Calculated properties

[M06-SX] CuHgScTe3 (Cm, no. 8): theoretical smallest valence-to-conduction band gap at the same k-point = 1.873 eV
[r2SCAN] Ti3NbAl8 (Cm): lattice parameter a = 7.819 Å, unit cell dimension b = 7.968 Å, unit-cell parameter c = 6.381 Å, density = 3.969 g/cm³, average nearest-neighbor distance = 2.714 Å, cell angle beta (conventional cell) = 107.8 degrees
[PBEsol] Ir7Sb (Fm-3m, no. 225): electronic DOS in a window of about ±0.2 eV centered on the Fermi energy = 0.779 states/eV per atom, VRH shear modulus G = 172.8 GPa, E_Hill = 442.6 GPa, elastic modulus C11 = 519.8 GPa, elastic modulus C12 = 244.9 GPa, elastic modulus C44 = 201.3 GPa
[PET-OMat-S (machine-learned potential)] V2MnPd9 (P4/mmm): volume per atom = 14.8 Å³ per atom
[r2SCAN] Mn5Ru (Amm2) (remark: doubtful: a missing or small moment may come from starting with too little spin, or none): formation energy per atom = 0.44 eV per atom
[PBEsol] Zr2SiC (P6_3/mmc, no. 194), under biaxial strain of -0.5% in the (0001) plane: volume per atom = 15.7 Å³ per atom
[HSE06] TiAg5 (Cmmm, no. 65), in the unit cell of MnAg5: electronic DOS in a window of about ±0.2 eV centered on the Fermi energy = 0.301 states/eV per atom, spin polarisation near the Fermi level = -9.05 %, maximum spin magnetic moment on a single atom = 1.489 Bohr magnetons
[PET-OMat-S+D3(BJ) (machine-learned potential)] In4Ge4Te3S (Pm, no. 6): formation energy per atom = -0.21 eV per atom
[PBEsol] SrCaFeGeO6 (F-43m, no. 216), in the unit cell of SrCaFeSnO6: reflectance R at λ = 589 nm = 38.53 %, index of refraction at 589 nm = 1.348, absorption index k at 589 nm = 1.805, index of refraction at 193 nm = 2.065, absorption index k at 193 nm = 0.685
[PBEsol+SOC] USbSe (P4/nmm, no. 129): magnetic moment per atom = 0.68 μ_B/atom; vs experiment: saturation moment per atom 0.56 μB (5 K, spontaneous moment from easy-axis magnetisation)
[HSE06] NiB4 (R-3m), -1.6% biaxial strain in the (0001) plane: theoretical bandgap = 0.00 eV
[r2SCAN] Si7Ge5 (Cm): average distance from the Si site to its first coordination shell = 2.709 Å
[r2SCAN] Cd2ZnWO6 (P2_1/c, no. 14), sheared by +1.5% between the [001] and [010] axes (remark: doubtful): orientationally averaged effective hole mass (harmonic average) = 0.733 m_0
[vdW-DF2] Fe2Mo (P6_3/mmc, no. 194), under biaxial strain of -0.75% in the (11-20) plane (remark: doubtful): theoretical bandgap = 0.00 eV
[HSE06+D3] AuCl3 (P21/c), at 2 GPa: volume per atom = 24.5 Å³ per atom; vs experiment: AuCl3 (P21/c) at ambient pressure: volume 26.81 Å³/atom (diffraction)
[LDA] IrCo2PdGa4 (R-3m): electronic DOS in a window of about ±0.2 eV centered on the Fermi energy = 0.555 states/eV per atom, spin polarisation near the Fermi level = -6.07 %, maximum spin magnetic moment on a single atom = 0.563 Bohr magnetons
[PET-OMAD-S (machine-learned potential)] B3Al3As2Sb4 (P3m1): lowest zone-center optical phonon frequency (negative if imaginary) = 34.28 cm⁻¹
[LDA] nickel trialuminide (Pmmm, no. 47), under biaxial strain of -1.6% in the (001) plane: electronic DOS in a window of about ±0.2 eV centered on the Fermi energy = 0.371 states/eV per atom, mean Fermi speed = 8.035 10⁵ m/s, direction-averaged in-plane stress σip (positive for tension) = -1.991 GPa
[r2SCAN] HfFeAl5 (P4/mmm, no. 123), under biaxial strain of -3.6% in the (110) plane: (110) out-of-plane strain = 2.939 %
[SCAN] Sc3AsSeS (Imm2): electronic DOS in a window of about ±0.2 eV centered on the Fermi energy = 0.448 states/eV per atom
[PBEsol] Lu3ScSb4 (Pm-3m, no. 221), +3% strain applied along the [111] axis: volume per atom = 26.6 Å³ per atom
[HSE06] Ba2Al2O5 (P4/mmm): me* = 0.66 m_0
[optPBE-vdW] GdCoAl2 (Cmmm): magnetic moment per atom = 1.78 μ_B/atom
[PBEsol] IrGe (Pnma, no. 62): θD^el = 283.6 K; vs experiment: Debye temperature 158 K (orthorhombic MnP-type, ceramic, calorimetric, low-temperature specific heat fit below 6 K)
[WC] Ta3GaC2 (P6_3/mmc, no. 194) (remark: doubtful: it includes the strain energy of another functional's geometry): formation energy per atom = -0.63 eV per atom
[HSE06] Li2HgSiSSe3 (Cm, no. 8), Cm configuration, 67% heteroatomic pairs: lattice parameter a = 8.013 Å, unit cell dimension b = 8.087 Å, unit-cell parameter c = 6.938 Å, density = 4.595 g/cm³, average nearest-neighbor distance = 2.323 Å
[revTPSS] Al4NPSb2 (R3m, no. 160): electronic DOS in a window of about ±0.2 eV centered on the Fermi energy = 0.130 states/eV per atom
[r2SCAN] ZrPdSi (Pnma, no. 62), pressure: 4 GPa: lattice parameter a = 6.582 Å, unit cell dimension b = 3.871 Å, unit-cell parameter c = 7.561 Å, density = 7.784 g/cm³, average nearest-neighbor distance = 2.559 Å, min. Si–1NN distance = 2.468 Å; vs experiment: ZrPdSi (Pnma): a = 6.59, b = 3.89, c = 7.57 Å (quoted from experiment, on the paper's own axes)
[PBEsol] Ga2Al3BAs6 (Cm, no. 8), under biaxial strain of +2.4% in the (010) plane: volume per atom = 22.1 Å³ per atom
[rSCAN] MoAlO2 (R-3m, no. 166), pressure: 12 GPa: electronic DOS in a window of about ±0.2 eV centered on the Fermi energy = 0.237 states/eV per atom, mean Fermi speed = 6.965 10⁵ m/s
[r²SCAN+D3(BJ)] BaSiP2O8 (C2/m, no. 12), under biaxial strain of -2.4% in the (001) plane: theoretical bandgap = 6.21 eV
[HSE06+D3(BJ)] SnZnTe2 (P3m1, no. 156) (remark: doubtful: the gap is so narrow that the bands may be inverted): orientationally averaged effective hole mass (harmonic average) = 0.156 m_0